DFT results

crystal; space group; case; theory; average volume per atom [Å³ per atom]; measured
hexagonal TiB2; -; -; r²SCAN; 8.5; volume 8.59 Å³/atom (diffraction)
Nb4CN2; I-4m2; -; HSEsol; 11.7; -
NiAgBi4; P4/mmm; -; LDA; 25.4; -
GeTe2; Fdd2; -1.5% isotropic strain within the (001) plane; GGA-PBEsol; 34.6; -
ordered Hf0.5Zr0.5Rh2; F-43m; -; r²SCAN; 16.3; -
TiRhCu2; P4/mmm; -; PET-MAD-S 1.6 (machine-learned potential); 13.1; -
ordered ZnSe0.125Te0.875; P-42m; -; r²SCAN; 27.8; -
BaPbSO6; P312; -; HISS+SOC; 14.2; -
Nb6RhPt; Pm-3; -; GGA-PBEsol; 16.7; -
K3Cu3P2; R-3m; at 1 GPa; HSE; 23.1; K3Cu3P2 (R-3m) at ambient pressure: volume 23.53 Å³/atom (diffraction)
MoIrGe; F-43m; -; vdW-DF3-opt2; 17.2; -
WAl; P4/nmm; -; GGA-PBEsol; 15.2; -